Computed values

magnesium diiodide (No. 166), (0001)-plane biaxial strain: +3% by r2SCAN+rVV10 => calculated smallest direct gap 3.997 eV
strontium nitride bromide (No. 166) by DFT-PBEsol => calculated smallest direct gap 1.876 eV
BN (Fmm2), -0.75% biaxial strain in the (010) plane by DFT (LDA) => calculated smallest direct gap 4.465 eV [experiment: BN (hexagonal (h-BN), P63/mmc): smallest direct gap 6.4 eV (film, 300 K, photocurrent spectroscopy)]
Cd5Be2S7 (R3m) by DFT-r2SCAN => calculated smallest direct gap 1.874 eV
C2 Si1 Ti1 (No. 156), (0001)-plane biaxial strain: -1% by DFT-HSE06 => calculated smallest direct gap 2.196 eV
alpha-cristobalite SiO2 (P41212) by PBE0 => calculated smallest direct gap 8.118 eV [experiment: SiO2 (P42/mnm): optical gap 8.75 eV (single crystal, 290 K, optical absorption threshold)]
ordered W0.5Mo0.5Se1.5Te0.5 (No. 156), uniaxial strain ∥ [1-100]: -1.5% by DFT-PBEsol => calculated smallest direct gap 0.717 eV
ordered Sn0.5Si0.5O2 (No. 3) by HSE03 => calculated smallest direct gap 4.281 eV
CsNaF2 (P4/mmm) by HSE06@PBE => calculated smallest direct gap 6.114 eV
ordered Sn0.5Ge0.5O2 (No. 65), under biaxial strain of +2% in the (001) plane, other dimensions fixed by PBE0@PBE => calculated smallest direct gap 3.063 eV
rock-salt zinc monoxide (No. 225), (001)-plane biaxial strain: -0.5% by r2SCAN+D3(BJ)-ATM => calculated smallest direct gap 3.070 eV [experiment: unstrained ZnO (P63mc): band gap 3.25 eV (direct)]
B20 RuGe (No. 198), uniaxial strain ∥ [110]: -2% by HSE06@PBE (remark: doubtful: the gap is so narrow that the bands may be crossed or inverted) => calculated smallest direct gap 0.218 eV [experiment: unstrained RuGe (B20 cubic, P213): band gap 0.15 eV (ceramic, electrical resistivity)]
Al1 Ga2 La1 O6 (No. 146) by DFT (LDA) => calculated smallest direct gap 3.246 eV
magnesium monoxide, uniaxial strain ∥ [110]: +0.75% by DFT-HSE06 => calculated smallest direct gap 6.119 eV [experiment: unstrained MgO (rock salt, Fm-3m): band gap 7.83 eV]
Ba3 O9 Ti2 Zr1 (No. 123) by DFT-HSE06 => calculated smallest direct gap 3.401 eV
3R-copper indium oxide by DFT-HSE06 => calculated smallest direct gap 2.416 eV